Task: estimate the SCAN result for WMo₂CrC₄ (Amm2).
Answer: DOS near EF (about ±0.4 eV) 0.246 states/eV per atom

Task: estimate the DFT (LDA) result for ScZn4As2 (P42/mnm).
Answer: DOS near EF (about ±0.4 eV) 0.478 states/eV per atom

Task: estimate the HSE12 result for La₄Cd₄SiGe₃ (C2).
Answer: DOS near EF (about ±0.4 eV) 0.345 states/eV per atom

Q: What does DFT-r2SCAN give for Sn5Ge3Pb4 (P3m1)?
A: The DOS near EF (about ±0.4 eV) is 0.263 states/eV per atom.

Task: estimate the DFT-HSE06 result for Ca₄CoNi₃Ga₈ (Cm).
Answer: DOS near EF (about ±0.4 eV) 0.391 states/eV per atom

Task: estimate the DFT-PBEsol result for CePd₂Al₃In₅ (Cm) (-1.5% biaxial strain in the (100) plane).
Answer: DOS near EF (about ±0.4 eV) 0.874 states/eV per atom, spin polarization near the Fermi level 50.63 %, largest on-site spin moment 0.826 Bohr magnetons, E(ε) − E(0) 3.575 meV/atom and average in-plane stress (σxx + σyy)/2 (tensile > 0) -1.960 GPa

Task: estimate the DFT-PBEsol result for Sr₄Ir₄Ga₂SiGe (I4mm).
Answer: DOS near EF (about ±0.4 eV) 0.477 states/eV per atom

Q: What does vdW-DF give for TiCoB₂ (P2₁/c)?
A: The DOS near EF (about ±0.4 eV) is 0.587 states/eV per atom.

Task: estimate the SCAN+rVV10 result for VMoTaO₆ (P4₂nm) (remark: not the ground state; doubtful).
Answer: DOS near EF (about ±0.4 eV) 0.389 states/eV per atom

Q: What does DFT-PBEsol give for Ti₈SiC₃ (R3̄m) (+1.2% biaxial strain in the (10-10) plane)?
A: The DOS near EF (about ±0.4 eV) is 0.715 states/eV per atom, the E(ε) − E(0) is 2.511 meV/atom and the average in-plane stress (σxx + σyy)/2 (tensile > 0) is 2.414 GPa.

Task: estimate the DFT-PBEsol result for Y₄IrTe₃ (Cmmm) (P2/m order) (remark: doubtful: a label or description may not fit the structure that was computed).
Answer: DOS near EF (about ±0.4 eV) 0.613 states/eV per atom and relative energy E_rel (reference: Cmmm ordering) 0.001 meV/atom

Task: estimate the DFT-HSE06 result for PuAl3 (Pm-3m).
Answer: DOS near EF (about ±0.4 eV) 0.543 states/eV per atom and largest on-site spin moment 5.119 Bohr magnetons

Task: estimate the SCAN+rVV10 result for TiN (P63/mmc).
Answer: DOS near EF (about ±0.4 eV) 0.423 states/eV per atom and energy per atom referenced to the WC-type structure -105.7 meV/atom

Task: estimate the r2SCAN+rVV10 result for Ni₆Al₅Si (Cmmm).
Answer: DOS near EF (about ±0.4 eV) 0.375 states/eV per atom

Task: estimate the DFT-r2SCAN result for CaRhAs (P2₁3).
Answer: DOS near EF (about ±0.4 eV) 0.317 states/eV per atom

Task: estimate the DFT-r2SCAN result for AgFeSnSe₄ (Imma) (remark: doubtful: the average over energy may be far from the value at the Fermi level itself, and can even change the other way).
Answer: DOS near EF (about ±0.4 eV) 0.259 states/eV per atom and spin polarization near the Fermi level -28.05 %

Q: What does HLE17 give for NbV₂S₂Se₄ (P3m1) (spins alternating (11-20) planes) (remark: doubtful: the average over energy may be far from the value at the Fermi level itself, and can even change the other way)?
A: The DOS near EF (about ±0.4 eV) is 0.640 states/eV per atom.

Task: estimate the r2SCAN+rVV10 result for Ga₂AlN₂P (P6₃mc) (-3% uniaxial strain along [1-100]).
Answer: DOS near EF (about ±0.4 eV) 0.054 states/eV per atom, E(ε) − E(0) 7.539 meV/atom and σ_uniaxial (tensile > 0) -5.738 GPa

Task: estimate the mBEEF result for Y₂PdPtGa₄Al₈ (I4/mmm).
Answer: DOS near EF (about ±0.4 eV) 0.223 states/eV per atom

Task: estimate the M06-SX result for HfMo₂Si₃C₆ (P3m1).
Answer: DOS near EF (about ±0.4 eV) 0.193 states/eV per atom

Q: What does rev-vdW-DF2 give for SbTeSe₄ (C2/c)?
A: The DOS near EF (about ±0.4 eV) is 0.374 states/eV per atom and the relative energy E_rel (reference: P2/m ordering) is 0.406 meV/atom.

Task: estimate the DFT-PBEsol result for YSiGe (P-6m2) (P-6m2 order with 33% unlike pairs) (remark: doubtful).
Answer: DOS near EF (about ±0.4 eV) 0.536 states/eV per atom

Task: estimate the mBEEF result for Al5Ga3P4As4 (P1) (-3% uniaxial strain along [100]).
Answer: DOS near EF (about ±0.4 eV) 0.243 states/eV per atom

Task: estimate the r2SCAN+SOC result for Hf2Zr2RuRh3 (P1).
Answer: DOS near EF (about ±0.4 eV) 0.441 states/eV per atom

Task: estimate the optPBE-vdW result for TaVCo (P4/nbm).
Answer: DOS near EF (about ±0.4 eV) 1.113 states/eV per atom

Task: estimate the DFT (LDA) result for cubic iron trifluoride (Pm3̄m) (spins 90° spiral).
Answer: DOS near EF (about ±0.4 eV) 0.514 states/eV per atom, largest on-site spin moment 3.312 Bohr magnetons and ΔE vs. the FM-start solution -7.685 meV per Fe atom
As measured, FeF3 (Fd-3m) has an ordered moment of 3.32 μB (for Fe, by neutron scattering).

Q: What does HSE12s give for MgNi2 (Pnma)?
A: The DOS near EF (about ±0.4 eV) is 0.450 states/eV per atom.

Task: estimate the DFT-PBEsol result for Ti₃Ru₃IrPt₂Sn₃ (Imm2) (remark: doubtful: the average over energy may be far from the value at the Fermi level itself, and can even change the other way).
Answer: DOS near EF (about ±0.4 eV) 0.391 states/eV per atom

Q: What does DFT-HSE06 give for FeCo₂Ir₂ZnGa₂ (Fmm2)?
A: The DOS near EF (about ±0.4 eV) is 0.282 states/eV per atom, the spin polarization near the Fermi level is -13.52 % and the largest on-site spin moment is 3.391 Bohr magnetons.

Task: estimate the DFT-r2SCAN result for lanthanum manganese oxide (LaMnO₃) (Pnma).
Answer: DOS near EF (about ±0.4 eV) 0.112 states/eV per atom, spin polarization near the Fermi level 99.91 % and largest on-site spin moment 3.763 Bohr magnetons
As measured, it has an ordered moment of 3.7 μB (orthorhombic, for Mn, 4.2 K).

Task: estimate the DFT-r2SCAN result for Fe₁₀AlGa₅ (Immm) (remark: doubtful: it relaxed to a cell whose proportions differ from the given one's by over 8%).
Answer: DOS near EF (about ±0.4 eV) 0.490 states/eV per atom, spin polarization near the Fermi level -34.96 % and largest on-site spin moment 2.734 Bohr magnetons

Q: What does optPBE-vdW give for MgCd2Sn2Se5 (R3m) (R3m order with 20% unlike pairs)?
A: The DOS near EF (about ±0.4 eV) is 0.073 states/eV per atom.